With DFT (r2SCAN), we obtain for an Ir dopant on a W site in tetragonal WO3 in P4/nmm, #129 (1 of 8 replaced) a lattice constant a of 5.335 Å, a lattice constant c of 3.915 Å, a mean distance from the doped site to its 6 nearest neighbours of 1.907 Å and a change in volume per atom of -0.615 %. With DFT (r2SCAN), we obtain for orthorhombic Sc4AsSeS2 in Cmmm, #65 a lattice constant a of 7.596 Å, a lattice constant b of 10.72 Å, a lattice constant c of 3.783 Å, a density of 4.288 g/cm³, a mean distance to the nearest neighbour of 2.651 Å and a mean distance from Se to its 6 nearest neighbours of 2.739 Å. Calculations on monoclinic Cu6AgNi in Pm, #6 with DFT (r2SCAN) yield a lattice constant a of 4.418 Å, a lattice constant b of 2.612 Å and a lattice constant c of 8.531 Å. With DFT (r2SCAN), we obtain for rhombohedral Ga4PdRh2Y in R-3m, #166 a lattice constant a of 4.219 Å, a lattice constant c of 25.75 Å, a density of 8.535 g/cm³, a mean distance to the nearest neighbour of 2.616 Å and a shortest distance between two atoms of 2.541 Å. With DFT (r2SCAN), we obtain for a Co dopant on a Ni site in triclinic Zn10Ni2Sc in P-1, #2 (1 of 4 replaced) a lattice constant a of 4.976 Å, a lattice constant b of 6.529 Å, a lattice constant c of 6.563 Å, a mean distance from the doped site to its 10 nearest neighbours of 2.474 Å and a change in volume per atom of 0.021 %. With DFT (r2SCAN), we obtain for a Sb dopant on a Sn site in orthorhombic SnZnNbTi in Pmmm, #47 (1 of 8 replaced) a lattice constant a of 3.960 Å, a lattice constant b of 4.069 Å, a lattice constant c of 4.299 Å, a mean distance from the doped site to its 12 nearest neighbours of 2.913 Å and a change in volume per atom of 0.055 %. Calculations on a Ru dopant on a Co site (next to 4 Co and 8 Fe) in tetragonal PdCo3Fe4 in I4/mmm, #139 (1 of 12 replaced) with DFT (PBEsol) yield a lattice constant a of 3.919 Å, a lattice constant c of 12.23 Å, a mean distance from the doped site to its 12 nearest neighbours of 2.594 Å and a change in volume per atom of 1.331 %. With DFT (r2SCAN), we obtain for a Hf dopant on a Zr site (7-fold site) in hexagonal Sn4Zr5 in P6_3/mcm, #193 (1 of 20 replaced) a lattice constant a of 8.810 Å, a lattice constant c of 5.968 Å, a mean distance from the doped site to its 7 nearest neighbours of 3.002 Å and a change in volume per atom of -0.160 %. With hybrid DFT (HSE06), we obtain for FrCdI3 in C2/m a lattice constant a of 14.43 Å, a lattice constant b of 11.56 Å, a lattice constant c of 6.243 Å, a density of 4.571 g/cm³, a mean distance to the nearest neighbour of 3.038 Å and a β of the conventional cell of 91.63 °. With DFT (r2SCAN), we obtain for trigonal MnFrO6At in P312, #149 (remark: not the ground state) a lattice constant a of 5.191 Å and a lattice constant c of 7.025 Å. Calculations on a slab model of the (100) surface of Ni4Pt2Co3 (thickness t ≈ 11 Å (ordered-cell indices)) with DFT (PBEsol) yield a lattice constant a of 3.582 Å, a lattice constant b of 7.647 Å, a mean distance to the nearest neighbour of 2.440 Å and a height between the outermost atoms of 10.08 Å. With DFT (PBEsol), we obtain for monoclinic Cu3AlCo3 in Cm, #8 a lattice constant a of 4.416 Å, a lattice constant b of 2.540 Å, a lattice constant c of 14.39 Å, a density of 8.155 g/cm³, a mean distance to the nearest neighbour of 2.488 Å and a mean distance from Al to its 12 nearest neighbours of 2.566 Å. Calculations on a Sr dopant on a Rb site in tetragonal MgRbH2F in P4/mmm, #123 (1 of 8 replaced) with DFT (r2SCAN) yield a lattice constant a of 4.097 Å, a lattice constant c of 4.089 Å, a mean distance from the doped site to its 12 nearest neighbours of 2.758 Å and a change in volume per atom of 0.739 %. With DFT (PBEsol), we obtain for Nb substituting for Sc (12-fold site) in Sc6Sn2Si in P31m (1 in 18) a lattice constant a of 7.635 Å, a lattice constant c of 3.829 Å, a mean distance from the doped site to its 12 nearest neighbours of 3.064 Å and a change in volume per atom of -1.194 %. Calculations on rhombohedral V2Sr3O8 in R-3m, #166 with hybrid DFT (HSE06) yield a lattice constant a of 5.642 Å, a lattice constant c of 20.06 Å, a density of 4.438 g/cm³, a mean distance to the nearest neighbour of 1.878 Å and a mean distance from Sr to its 6 nearest neighbours of 2.650 Å. In experiments on it, a = 5.62, c = 20.113 Å (powder, 295 K, X-ray diffraction). Calculations on cubic RuMnTiSi in F-43m, #216 with DFT (PBEsol) yield a lattice constant a of 5.837 Å.